First-principles data

Q: What does PET-OMat-S+D3(BJ) (machine-learned potential) give for Cd5S4Te (I-4)?
A: The average volume per atom is 26.9 Å³ per atom.

Task: estimate the DFT-LDA result for NbNiSn (F-43m) (at 1.5 GPa).
Answer: average volume per atom 16.9 Å³ per atom

Q: What does PET-OMat-S (machine-learned potential) give for Al3P2As (P3m1)?
A: The average volume per atom is 21.7 Å³ per atom.

Q: What does r²SCAN give for TaMoRu4Rh2 (P4/mmm)?
A: The average volume per atom is 14.2 Å³ per atom.

Q: What does r2SCAN+SOC give for MgZr4Cu (P4/mmm)?
A: The average volume per atom is 21.3 Å³ per atom.

Q: What does rSCAN give for ScCuSi (P6_3/mmc) (+1.6% biaxial strain in the (0001) plane)?
A: The average volume per atom is 16.1 Å³ per atom.

Q: What does r²SCAN give for AgCr2BiBr8 (I422) (remark: not the ground state)?
A: The average volume per atom is 28.0 Å³ per atom.

Task: estimate the r²SCAN result for Fr4Ag3AuS4 (C2/m).
Answer: average volume per atom 35.7 Å³ per atom

Q: What does r²SCAN give for Ga4PAs2Sb (R3m)?
A: The average volume per atom is 23.6 Å³ per atom.

Task: estimate the r²SCAN result for LaVO4 (lanthanum orthovanadate) (I4_1/a).
Answer: average volume per atom 13.5 Å³ per atom
When LaVO4 (P21/c) is measured, the volume is 13.91 Å³/atom (diffraction).

Q: What does rVV10 give for Sn4TiS4Se6 (P3m1) (at 4 GPa)?
A: The average volume per atom is 22.8 Å³ per atom.

Task: estimate the r²SCAN result for GeTa3C3Sn (Amm2).
Answer: average volume per atom 16.8 Å³ per atom

Task: estimate the DFT-LDA result for rocksalt lead sulphide.
Answer: average volume per atom 25.0 Å³ per atom
Experimentally, it has a volume of 25.91 Å³/atom (150 K, diffraction).

Task: estimate the r²SCAN result for B3N2P (C222).
Answer: average volume per atom 7.7 Å³ per atom

Task: estimate the PET-OMAD-S (machine-learned potential) result for In3Al2P4Sb (R3m) (+4.5% biaxial strain in the (0001) plane).
Answer: average volume per atom 26.4 Å³ per atom

Task: estimate the rigid-ion Morse (force field) result for anatase-type zirconium oxide.
Answer: average volume per atom 14.2 Å³ per atom
As measured, ZrO2 (P21/c) has a volume of 11.70 Å³/atom (diffraction).

Q: What does r2SCAN+D4 give for Rb3SeO4H (P-43m)?
A: The average volume per atom is 21.7 Å³ per atom.

Task: estimate the GGA-PBEsol result for CdTl4Sb4Te (R3m).
Answer: average volume per atom 36.4 Å³ per atom

Task: estimate the MACE-MPA-0 (machine-learned potential) result for LiRh (P-6m2).
Answer: average volume per atom 13.4 Å³ per atom

Q: What does GGA-PBEsol give for HfAuGa (F-43m) (+3% biaxial strain in the (001) plane)?
A: The average volume per atom is 20.4 Å³ per atom.

Task: estimate the MS2 result for Cd2SeTe (P4/mmm).
Answer: average volume per atom 24.8 Å³ per atom

Q: What does r²SCAN give for Pd4AuAl (P-1)?
A: The average volume per atom is 15.1 Å³ per atom.

Task: estimate the GGA-PBEsol result for ZrTaAlC (P-3m1).
Answer: average volume per atom 15.5 Å³ per atom

Q: What does HSEsol+SOC give for chalcopyrite lithium indium sulfide (I-42d)?
A: The average volume per atom is 22.2 Å³ per atom.
In the lab, LiInS2 (Pna21) shows a volume of 22.43 Å³/atom (diffraction).